Electronic dielectric constant: calculated and measured

TbMnO3 (Pnma): lab: 5.73 (orthorhombic distorted perovskite, single crystal, along c, infrared reflectivity) | calculated: PBE0 4.76; hybrid DFT (HSE06) 4.81; DFT-PBEsol 10.1
ZrCuSiAs-type LaMnAsO (P4/nmm): lab: 8 (tetragonal, ceramic, 294 K, spectroscopic ellipsometry) | calculated: hybrid DFT (HSE06) 7.8; r²SCAN shifted to the HSE06 gap 8.38; r²SCAN and HSE06 7.8
rhombohedral BiI3: lab: 7.1 (in the basal plane); 6.4 (along c) | calculated: DFT (r2SCAN) 6.01; r²SCAN shifted to the HSE06 gap + spin-orbit coupling 7.82; r²SCAN+rVV10 shifted to the HSE06 gap 6.9
KAlSi2O6 (I41/a): lab: 2.27 (leucite, above 10^12 Hz) | calculated: DFT (r2SCAN) 2.29